Computed values

orthorhombic zinc monoarsenide, (010) slab, 3.7 Å thick | vdW-DF2 | calculated energy band gap 1.15 eV; vs measured: bulk ZnAs (Pbca): band gap 0.9 eV (diffuse reflectance)
WSiC2 [P63mc], (10-10) surface, 13.4 Å film | DFT-PBE | calculated energy band gap 0.00 eV
SnPt<sub>2</sub>S<sub>2</sub>Te<sub>4</sub>, sheet | DFT-PBEsol | calculated energy band gap 1.07 eV
ordered AlP<sub>0.8</sub>As<sub>0.2</sub> [I-4, No. 82], (100) slab, 4.4 Å thick | DFT-HSE06 | calculated energy band gap 1.43 eV
hafnium silicon selenide [P4/nmm, No. 129], (100) slab, 8.9 Å thick | DFT-HSE06 | calculated energy band gap 0.00 eV
ditantalum pentoxide [Pmmn, No. 59], (010) slab, 19.5 Å thick | DFT-PBE | calculated energy band gap 1.17 eV; vs measured: bulk Ta2O5 (phase not stated): band gap 4.2 eV (300 K)
CsKAgInCl6 [F-43m] | WC | calculated energy band gap 0.77 eV
cryolite-type Na<sub>3</sub>ScCl<sub>6</sub>, (010) slab, 14.4 Å thick | DFT-PBE | calculated energy band gap 3.40 eV